Zr3S2Se4 (space group P-3m1) (+2% biaxial strain in the (0001) plane) was studied in r2SCAN+rVV10, where its energy relative to the unstrained cell equals 8.773 meV/atom and its mean in-plane stress, positive in tension equals 2.756 GPa.
Al3N2Sb (space group P3m1, trigonal) (on the lattice of Al3N2As) was studied in DFT-r2SCAN (remark: without LO-TO splitting), where its top optical phonon equals 788 cm-1.
Cu6In2N (space group Fm-3m) was studied in AM05, where its volume equals 13 Å³/atom.
Within DFT-PBEsol, pyrochlore lutetium hafnate (space group Fd-3m, cubic) is found to have a calculated band gap of 2.5 eV.
AlKSi (space group P-6m2, hexagonal) was studied in DFT-r2SCAN, where its calculated band gap equals 0.4 eV.
ordered K0.75Rb0.25MgBi (space group I4mm, tetragonal) was studied in PBEsol+D3(BJ) (remark: doubtful: it includes the strain energy of another functional's geometry), where its energy of mixing from RbMgBi and KMgBi in the P4/nmm structure equals 1.849 meV/atom.
FePbO3 (space group Pm-3m, cubic) was studied in MS-B86bl, where its density of states within about 0.2 eV of the Fermi level equals 0.209 states/eV per atom, its spin polarisation near the Fermi level equals -20.75 % and its largest spin moment on one atom equals 3.075 μB. Experimentally, FePbO3 (charge-ordered orthorhombic perovskite superstructure, Cmcm) has an ordered moment of 3.8 μB (for Fe, 2 K, neutron powder diffraction).
MoTa2Se4Te2 (space group P3m1, trigonal) (-3.6% uniaxial strain along [11-20], other dimensions held) was studied in optB88-vdW, where its density of states within about 0.2 eV of the Fermi level equals 0.669 states/eV per atom.